Calculated properties

With r2SCAN+SOC, we obtain for 211 MAX phase Ta2AlC (under biaxial strain of -1.2% in the (10-10) plane) a volume per atom of 14.0 Å³/atom.
With r2SCAN+D3(BJ), we obtain for C4S6 (space group P21/c, #14) a volume per atom of 19.1 Å³/atom. Measurements on C4S6 (P21/c) find a volume of 19.03 Å³/atom (293 K, diffraction).
With DFT (LDA), we obtain for Ga2Al5As2Sb5 (space group R3m, #160) (+2.4% strain applied along the [0001] axis) a volume per atom of 27.1 Å³/atom.
Calculations on W3Si4 (space group I4/mmm, #139) with SevenNet-0 (machine-learned potential) yield a volume per atom of 14.1 Å³/atom.
With vdW-DF-C09, we obtain for SrPb2Bi (space group P4/mmm, #123) (under biaxial strain of -1.6% in the (110) plane) a volume per atom of 30.3 Å³/atom.
With DFT-PBEsol, we obtain for RuNi (space group P3m1, #156) a volume per atom of 12.1 Å³/atom.
With PET-MAD-S 1.6+D3(BJ) (machine-learned potential), we obtain for rutile titanium(IV) oxide (space group P42/mnm, #136) a volume per atom of 10.3 Å³/atom. Experimentally, it has a volume of 10.39 Å³/atom (diffraction).
Calculations on Al3As2Sb (space group Imm2, #44) with N12 yield a volume per atom of 24.2 Å³/atom.
Calculations on Ag3Au5 (space group Amm2) with DFT-PBEsol yield a volume per atom of 16.9 Å³/atom.
Calculations on BaIrRhO6 (space group P312) (+1% uniaxial strain along [0001]) with DFT-HSE06 yield a volume per atom of 14.9 Å³/atom.
With DFT (LDA), we obtain for BaZn2O3 (space group Immm, #71) a volume per atom of 12.7 Å³/atom.
With PET-OMat-S (machine-learned potential), we obtain for Sn4PbSeTe4 (space group Cm) a volume per atom of 32.7 Å³/atom.